Computed values

Crystal  Symmetry  Case  Functional  Theoretical widest gap near the Fermi level [eV]  Theoretical gap between filled and empty levels [eV]  measured
monoclinic Ta<sub>2</sub>O<sub>5</sub>  C2/m  -  DFT (PBEsol)  3.147  3.147  Ta2O5 (phase not stated): band gap = 4.0 eV (n-type)
B2 KCl  Pm-3m  oxygen replacing chlorine, 1/16 substitution  DFT-LDA  3.466  0.000  undoped KCl (Fm-3m): band gap = 8.5 eV
trigonal Ca<sub>2</sub>AsCl  P3m1  sulfur replacing chlorine, 1/9 substitution  DFT (PBE)  1.775  0.000  -
rhombohedral K<sub>4</sub>HgP<sub>2</sub>  R-3m  +0.8% biaxial strain in the (0001) plane  PBE+D3  1.040  1.040  -